DFT results

| Crystal | Space group | Case | lab value | Theory | Remark | Result |
|---|---|---|---|---|---|---|
| rhombohedral Sn<sub>7</sub>Se<sub>4</sub>Te<sub>3</sub> | R3m | - | - | MACE-MPA-0 (machine-learned potential) | - | elastic constant C44 33.77 GPa; Poisson's ratio (Hill average) 0.293; longitudinal speed of sound in a polycrystal 3.375 km/s; transverse speed of sound in a polycrystal 1.825 km/s; elastic Debye temperature 195.8 K |
| monoclinic Cd<sub>3</sub>BeTe<sub>3</sub>S | Cm | - | - | PET-OMat-S (machine-learned potential) | - | bulk modulus 43 GPa |
| wolframite-type scandium orthoniobate | - | +2% uniaxial strain along [001] | ScNbO4 (P2/c): optical gap 4.8 eV (from a fit with excitons, not a Tauc plot, at room temperature, by diffuse reflectance, on a powder) | BLYP | - | computed band gap 3.3 eV |
| trigonal ScAcSO<sub>6</sub> | P312 | - | - | DFT-r2SCAN | - | hole mass (harmonic mean over directions) 1.252 m_e |
| tetragonal LaOBr (lanthanum oxide bromide) | P4/nmm | at 0.5 GPa | LaOBr (P4/nmm) at ambient pressure: volume 21.07 Å³/atom (diffraction) | DFT-r2SCAN | - | volume 22 Å³ per atom |
| Sr4ZnAu | P4/mmm | - | - | r2SCAN-L | doubtful: it includes the strain energy of another functional's geometry | formation energy -0.3 eV per atom |
| MgAgCl3 | P-31m | +2.4% biaxial strain in the (11-20) plane, other dimensions held | - | DFT-r2SCAN | - | static dielectric constant 7 |
| orthorhombic Sn<sub>4</sub>SiGe<sub>5</sub> | Imm2 | -3% biaxial strain in the (010) plane, other dimensions held | - | DFT-PBEsol | - | lowest optical phonon at the zone centre (negative if imaginary) 25.58 cm⁻¹ |
| monoclinic In<sub>2</sub>S<sub>3</sub> (indium sulphide) | Cm | - | In2S3 (R-3c): volume 21.83 Å³/atom (diffraction) | PET-MAD-S 1.6+D3(BJ) (machine-learned potential) | - | volume 23 Å³ per atom |
| tetragonal LaAgZnGa<sub>2</sub> intermetallic | I-4m2 | - | - | DFT-PBEsol | - | volume 20 Å³ per atom |
| orthorhombic AlInPAs | Pmm2 | on the lattice of InGaPAs | - | DFT-PBEsol | - | computed band gap 1.0 eV |
| trigonal SrLaPd<sub>2</sub>As<sub>2</sub> (strontium lanthanum palladium arsenide) | P-3m1 | - | - | PET-OMat-S (machine-learned potential) | without LO-TO splitting | highest zone-center phonon 201 cm⁻¹ |